DFT results

LaPt5 (space group P6/mmm, #191), +1.6% [1-100] uniaxial strain | PBEsol (remark: doubtful) | electronic density of states near the Fermi level (within about 0.2 eV) 0.731 states/eV per atom
Re3Te2Se2Br, free-standing 2D crystal, +0.5% equibiaxial in-plane strain | PBE | mean nearest-neighbor separation 2.577 Å | thickness excluding van der Waals radii 8.336 Å | distance from bromine to the closest atom in its first coordination shell 2.533 Å | longest Br–neighbour distance in the first coordination sphere 2.533 Å
cubic rubidium hexaiodoplatinate(IV), (001) biaxial strain, ε = -1.5% | r2SCAN | volume 40 Å³/atom [experimental value: unstrained Rb2PtI6 (Fm-3m): volume 39.20 Å³/atom (diffraction)]
FeLa2BiO6 (space group R-3, #148), +0.8% [1-100] uniaxial strain | MACE-MPA-0 (machine-learned potential) | volume 15 Å³/atom
InGaAlP3 (space group P3m1) | PET-MAD-S 1.6 (machine-learned potential) | bulk modulus K 75 GPa
Bi2CoAlO6 (space group R3, #146) | PBEsol | volume 11 Å³/atom
Ti2Sn2MoSe10, free-standing 2D crystal | HSE06 | calculated E_gap 0.0 eV
hafnium disulphide (HfS2) (space group P63/mmc, #194) | vdW-DF-C09 | volume 21 Å³/atom
KBe2BO3F2 (space group R32, #155), -1.6% [11-20] uniaxial strain | PBEsol | average electron effective mass 0.58 m₀
VFeCl6, sheet | RPBE | max. atomic spin moment ms 3.774 Bohr magnetons
TiNb (space group Cmmm, #65), (010) in-plane biaxial strain of +3%, no out-of-plane cell relaxation | PBE | electronic density of states near the Fermi level (within about 0.2 eV) 1.871 states/eV per atom | Fermi velocity averaged over the Fermi surface 3.324 10⁵ m/s | E_strain 25.28 meV per atom | ⟨σ∥⟩ (tension positive) 7.858 GPa
Cs2HgCl4 (space group P21) | PBEsol (remark: doubtful) | harmonic mean of the directional hole effective masses 1.415 m₀
TaNbN (space group Cm, #8) | PET-OMAD-S (machine-learned potential) | GH 114.8 GPa | VRH Young's modulus 298.5 GPa
InGaN2 (space group Cm, #8), -1.5% [001] uniaxial strain | PBEsol | harmonic mean of the directional hole effective masses 0.224 m₀ | E_strain 2.353 meV per atom | σ (uniaxial, tension positive) -3.577 GPa
AlB2-type yttrium diboride | WC | electronic density of states near the Fermi level (within about 0.2 eV) 0.330 states/eV per atom | Fermi velocity averaged over the Fermi surface 6.008 10⁵ m/s
H4CuO2Cl2 (space group C2/m, #12) | PBEsol (remark: not the ground state) | crystal density 2.494 g/cm³ | mean nearest-neighbor separation 1.340 Å | a-axis lattice constant 7.801 Å | lattice constant b 8.194 Å | c 3.782 Å | lattice parameter β (conventional cell) 110.1 degrees [experimental value: H4CuO2Cl2 (eriochalcite, Pmna): density 2.47 g/cm³ (artificial crystals)]